Simulation summary

r²SCAN+rVV10 gives a (11$\bar{2}$0) thin film of BeZnS$_2$ (parent-cubic {110} orientation, thickness of about 7 Å, with replacement of the outermost sulfur by selenium) an electron affinity of 2.99 eV.

HSE06 gives CaCdPH (P6$_3$mc) a calculated smallest direct gap of 2.307 eV and a hole mass (harmonic mean over directions) of 0.658 m_e.

HSE06 gives clinohedrite (CaH$_2$ZnSiO$_5$) a calculated widest gap near the Fermi level of 5.551 eV and a calculated gap between filled and empty levels of 5.551 eV.

MACE-MPA-0 (machine-learned potential) gives CaPdSeO$_6$ (P312) a volume of 12.7 Å³ per atom.

Experiment gives In0.5Ga0.5N (alloy, wurtzite, P63mc) a band gap of 1.75 eV (film, 295 K, optical absorption). LDA predicts that ordered In$_{0.5}$Ga$_{0.5}$N (R3m) has a calculated widest gap near the Fermi level of 0.228 eV and a calculated gap between filled and empty levels of 0.228 eV.

HSE06 predicts that YCo$_2$In (Pmma) has a calculated band gap of 0.00 eV.

SCAN+rVV10 predicts that neutral antisite Ir on the Ge sublattice (site 3 of 3) in Ir$_5$Ge$_7$ (I4mm) (Ge-rich environment, 36 atoms per supercell) (remark: doubtful: it includes the strain energy of another functional's geometry) has a formation energy of 2.82 eV.

LDA gives the (010) facet of ordered InP$_{0.4}$Sb$_{0.6}$ (Immm) (5.8-Å-thick slab) a calculated band gap of 0.00 eV.

r²SCAN predicts that ordered Mg$_{0.4}$Cd$_{0.6}$S (R$\bar{3}$m) has a volume of 19.3 Å³ per atom.

vdW-DF-cx predicts that a (10$\bar{1}$0) thin film of MnNi$_5$ (~7 Å thick ({11-20} of the parent hexagonal lattice), outermost Ni replaced by Pt) has a work function of 5.27 eV.

SevenNet-l3i5 (machine-learned potential) predicts that neutral antisite Zn on the Al sublattice (site 1 of 3) in ordered BaMg$_{0.5}$Zn$_{1.5}$Al$_2$ (P$\bar{4}$m2) (30-atom cell, μ$_i$ = μ$_i$(pure element)) has a formation energy of 0.13 eV.

rVV10 gives a (0001) thin film of tricopper silicide (ca. 8 Å thick, outermost copper exchanged for gold) (remark: doubtful) a work function of 5.12 eV.